First-principles data

| Formula | Space group | Case | Method | Remark | Result | measured |
|---|---|---|---|---|---|---|
| cubic NaRa2O6Br | Fm-3m, #225 | on the lattice of NaRa2O6I | r2SCAN | without LO-TO splitting | ω_max(Γ) 604 cm^-1 | - |
| orthorhombic TiMo3 | Immm, #71 | - | LDA | - | heat of formation -0.2 eV atom⁻¹ | - |
| tetragonal Ba2ZrTiN4 | P4mm, #99 | - | PBEsol | without LO-TO splitting | ω_max(Γ) 768 cm^-1 | - |
| La2Rh4NiPdB2 | I4/mmm | - | HSE06 | without LO-TO splitting | ω_max(Γ) 582 cm^-1 | - |
| BaScAgS2Se | Cmcm | - | r2SCAN | - | atomic volume 24 Å^3/atom | - |
| monoclinic As2Se3 (arsenic selenide) | C2/m, #12 | -0.5% uniaxial strain along [010] | PBEsol+D3(BJ) | - | atomic volume 22 Å^3/atom | unstrained As2Se3 (C2/m): volume = 23.13 Å³/atom (diffraction) |
| cubic Sr2LuPO6 | Fm-3m, #225 | started as R-3 | DD-RSH-CAM | - | calculated band gap E_g 8.3 eV | - |
| orthorhombic NiSn2 | Pnnm, #58 | - | PBEsol | - | atomic volume 20 Å^3/atom | - |
| monoclinic AuGeAs2 | C2/m, #12 | at 5 GPa | BLYP | - | atomic volume 21 Å^3/atom | - |
| Sr2P2O7 | C2/m | - | BEEF-vdW | - | calculated band gap E_g 5.0 eV | - |
| monoclinic ZnC4H4Se4 | C2, #5 | - | PBEsol | - | calculated band gap E_g 1.7 eV | - |
| GaAl3SbAs3 | P3m1 | - | PBEsol | - | softest optical mode frequency at q = 0 (negative if unstable) 44.19 cm^-1 | - |
| rock salt zirconium nitride | - | +1.6% biaxial strain in the (110) plane, other dimensions held | HSE06 | - | calculated band gap E_g 0.0 eV | unstrained ZrN (Fm-3m): band gap = 0 eV (a metal, no gap) |
| rhombohedral NaAl2BiO6 | R3, #146 | - | HSE06 | - | calculated minimum direct energy gap 2.206 eV | - |
| trigonal ZrPt2SSe5 | P3m1, #156 | +0.75% uniaxial strain along [0001] | rVV10 | - | density of states within about 0.2 eV of the Fermi energy 0.135 states/eV per atom; E(ε) − E(0) 0.134 meV per atom; axial stress under uniaxial loading (tensile positive) 0.264 GPa | - |
| Zr3In | Pmmm | - | HISS | - | calculated band gap E_g 0.0 eV | - |
| Sr2AuAs | Fm-3m | - | PET-MAD-S 1.6 (machine-learned potential) | - | atomic volume 28 Å^3/atom | - |
| orthorhombic Ru2CuAl3 | Cmmm, #65 | - | PET-OMAD-S (machine-learned potential) | - | softest optical mode frequency at q = 0 (negative if unstable) 137.6 cm^-1 | - |
| MgGaAlSeSTe2 | P1 | +0.5% biaxial strain in the (010) plane | r2SCAN | - | softest optical mode frequency at q = 0 (negative if unstable) 68.39 cm^-1; average electronic part of the relative permittivity 6.010; static refractive index n(0) averaged over directions 2.451 | - |
| hexagonal KSrCO3F | P-6m2, #187 | - | HSE06 | - | calculated band gap E_g 6.1 eV | optical gap = 6.36 eV (single crystal, UV transmission cut-off wavelength) |
| TlCdFBr2 | P21/m | - | r²SCAN+rVV10 | doubtful | directional harmonic mean hole mass ⟨1/m_h*⟩⁻¹ 1.331 m0 | - |
| tetragonal In3NSb2 | I-4m2, #119 | - | vdW-DF-cx | doubtful: it includes the strain energy of another functional's geometry | heat of formation 0.2 eV atom⁻¹ | - |
| orthorhombic NiTe (nickel(II) telluride) | Cmcm, #63 | - | HSE06 | - | calculated band gap E_g 0.0 eV | - |
| rhombohedral ZnPtH6 | R-3, #148 | - | PBEsol | - | B_0 33 GPa | - |